Ti₂InN [R3m] | PET-OMAD-S (machine-learned potential) | average volume per atom 14.0 Å3/atom
Ba₂CdSeO₆ [Fm3̄m] | DFT (PBEsol) | average volume per atom 13.5 Å3/atom
TaFe₃ [Fm3̄m] | EAM (force field) | B0 219 GPa
TaCoIr [Pmma] | DFT (PBEsol) | ΔEf -0.45 eV atom⁻¹
HfSe3 [Cmcm], +1% biaxial strain in the (010) plane | r2SCAN+D3(BJ) | computed VBM–CBM gap 0.44 eV [lab value: unstrained HfSe3 (P21/m): band gap 1.02 eV]
Co6CuNi5 [Immm] | MACE-MPA-0 (machine-learned potential) (remark: without LO-TO splitting) | highest optical phonon frequency at Γ 247 cm^-1
CrSi [Pm-3m] | PET-OMat-S (machine-learned potential) | ΔEf -0.06 eV atom⁻¹ [lab value: CrSi (P213): formation enthalpy -15 kcal/mol (298 K)]
Nb2GaC MAX phase [P63/mmc] | OFR2 | computed VBM–CBM gap 0.00 eV
C₆H₂B₂Cl₂Se₄ [P1̄], (001) biaxial strain, ε = -2% | HSE06+D3(BJ) (remark: doubtful) | harmonic mean of the directional hole effective masses 2.240 m0
BaSn₂O₃ [C2/c], at p = 2 GPa | evGW0@PBEsol | computed minimum direct band gap 2.532 eV | median energy of optical transitions 5.938 eV
MgSb₂O₆ [P3̄1m] | MACE-MPA-0 (machine-learned potential) (remark: without LO-TO splitting) | highest optical phonon frequency at Γ 642 cm^-1
Nb₆GaBi [Pm3̄] | SCAN | ΔEf -0.13 eV atom⁻¹
PbTaNbO₆ [P1̄], P1̄ site ordering, fraction of unlike pairs = 67% | SevenNet-l3i5 (machine-learned potential) | average volume per atom 15.4 Å3/atom
ZrMoSi₂C₄ [P3m1] | r2SCAN meta-GGA | volumetric mass density 4.848 g cm⁻³ | average nearest-neighbor distance ⟨dNN⟩ 1.949 Å | cell parameter a 3.227 Å | c-axis lattice parameter 11.07 Å | mean Zr-site bond distance (CN = 4) 2.142 Å
UAuSb2 [P4/nmm], +3% biaxial strain in the (001) plane, other dimensions held | r2SCAN+SOC | computed VBM–CBM gap 0.00 eV
K₃ClBr₂ [P3̄m1] | TPSS | computed VBM–CBM gap 4.88 eV